Simulation summary

[MACE-MPA-0 (machine-learned potential)] monoclinic InGa2AlSb4 (C2/m, monoclinic): cell volume per atom = 25.3 Å³ per atom
[r²SCAN] cubic aluminum arsenide, -1.5% uniaxial deformation along [110]: crystal density = 3.727 g cm⁻³, average nearest-neighbor distance ⟨d_NN⟩ = 2.447 angstrom, shortest As–neighbor distance in the first coordination shell = 2.447 angstrom, first-shell As bond distance (max.) = 2.457 angstrom, average transverse strain = 0.356 % [experiment: unstrained AlAs (zincblende, F-43m): density = 3.76 g/cm³ (calculated from lattice parameter)]
[MACE-MPA-0 (machine-learned potential)] perovskite KZnF3 (Pm-3m): cell volume per atom = 14.2 Å³ per atom [experiment: volume = 13.29 Å³/atom (diffraction)]
[r²SCAN] tetragonal SrTiN2 (P4/nmm, tetragonal): formation energy per atom = -1.65 eV/atom
[PET-OMat-S (machine-learned potential)] YZr4O9 (P1), at 10 GPa: lowest zone-center optical phonon frequency (negative if imaginary) = 111.1 cm-1
[r²SCAN] tetragonal Ti4IrAu (P4/mmm, tetragonal): crystal density = 9.944 g cm⁻³, average nearest-neighbor distance ⟨d_NN⟩ = 2.746 angstrom, lattice parameter a = 3.037 angstrom, c-axis lattice parameter = 10.51 angstrom, average Au-site bond length (12 nearest neighbors) = 2.908 angstrom
[GW (G0W0 from PBE)] GaTaO4 (Cmmm), +1% uniaxial strain along [100]: theoretical min. direct gap = 3.415 eV
[HSE06] tetragonal Pd5Al (P4/mmm, tetragonal): density of states within about 0.2 eV of the Fermi energy = 0.651 states/eV per atom
[r²SCAN] HgZn5S6 (C222): lowest zone-center optical phonon frequency (negative if imaginary) = 45.97 cm-1, directionally averaged lattice thermal conductivity κ_L at 300 K = 5.070 W/(m K), lattice thermal conductivity (κ_xx + κ_yy + κ_zz)/3 at 300 K with one isotope per element = 5.209 W/(m K)
[r²SCAN] trigonal BaLuPd2Ga2 (P-3m1, trigonal): density of states within about 0.2 eV of the Fermi energy = 0.693 states/eV per atom, Drude plasma energy ħω_p averaged over directions = 4.249 eV, in-plane Drude plasma frequency = 4.938 eV, (ρλ)_avg over directions = 15.02 10⁻¹⁶ Ω m², resistivity–mean free path product in the basal plane = 11.82 10⁻¹⁶ Ω m², ρ_0 × λ (∥ c) = 32.80 10⁻¹⁶ Ω m²
[PBEsol] tetragonal Zr2Pt2GaSb (I-42d, tetragonal): formation energy per atom = -1.02 eV/atom
[r²SCAN] HfAuAl (P-6m2): lattice parameter a = 4.417 angstrom, c-axis lattice parameter = 3.194 angstrom, crystal density = 12.38 g cm⁻³, average nearest-neighbor distance ⟨d_NN⟩ = 2.703 angstrom
[HSE06] cubic HfCu3S4 (P-43m, cubic) (remark: without LO-TO splitting): top zone-centre optical mode = 392 cm-1
[HSE06+BSE] tetragonal BaPbCl4 (P4/mmm, tetragonal): n_BSE(589 nm) = 2.156
[PBEsol] B2 TiRu (Pm-3m, cubic), applied [001]–[110] shear of +4.5% (remark: without LO-TO splitting): top zone-centre optical mode = 243 cm-1
[LAK] tetragonal Ga2AsN (P-4m2, tetragonal) (remark: doubtful: it includes the strain energy of another functional's geometry): E_mix (ref. GaAs and GaN, both F-43m) = 361.8 meV atom⁻¹
[TPSS] hexagonal NbCuAl (P63/mmc, hexagonal): density of states within about 0.2 eV of the Fermi energy = 0.402 states/eV per atom
[r²SCAN-L] SrCa2PbSe4 (P2/m): hole effective mass (harmonic mean over directions) = 0.774 m0
[HSE03] orthorhombic Sr2CuPdAl6 (Amm2, orthorhombic): cell volume per atom = 20.7 Å³ per atom
[MACE-MPA-0 (machine-learned potential)] tetragonal ZrAgCd2 (P4/mmm, tetragonal): elastic stiffness c44 = 52.31 GPa, ν_H = 0.290
[HSE06] CuO (F-43m): theoretical E_g = 0.00 eV
[PBEsol] RhCu3 (P-6m2): cell volume per atom = 12.1 Å³ per atom
[GLLB-SC] irarsite (IrAsS) (P213): theoretical min. direct gap = 2.837 eV
[r²SCAN] PbSe2 (I4/mcm), -0.75% biaxial strain in the (001) plane (remark: without LO-TO splitting): top zone-centre optical mode = 273 cm-1
[revTPSS] tetragonal CuInSnS4 (I-4, tetragonal): theoretical E_g = 0.84 eV [experiment: CuInSnS4 (I-4): band gap = 1.4 eV (nanostructure, UV-vis absorption)]
[rMS-RPBEl] monoclinic Y2Co2CSi2 (C2/m, monoclinic), under 1.5 GPa: theoretical E_g = 0.00 eV
[MS2] HfTaIn4 (P4/mmm), +2% biaxial strain in the (001) plane: density of states within about 0.2 eV of the Fermi energy = 0.527 states/eV per atom
[v2-sregTM] orthorhombic CoPdAgIn (Pmmm, orthorhombic), applied [001]–[010] shear of +3%: density of states within about 0.2 eV of the Fermi energy = 0.410 states/eV per atom, average band velocity magnitude at E_F = 4.893 10⁵ m/s, spin polarisation of the electronic states near the Fermi level = -12.64 %, maximum spin magnetic moment on a single atom = 1.723 μB
[HSE06] KNa5H4F2 (Cm): theoretical E_g = 4.69 eV
[MACE-MPA-0 (machine-learned potential)] tetragonal Mg2Rh4ZnSi (P4/mmm, tetragonal): B_0 = 157 GPa
[DD-PBE0] orthorhombic Rb2Li2MgZnSe4 (C222, orthorhombic): theoretical min. direct gap = 3.892 eV
[r²SCAN] tetragonal KAlSiO4 (I-4, tetragonal), +1.2% biaxial strain parallel to (110): static relative permittivity = 5.6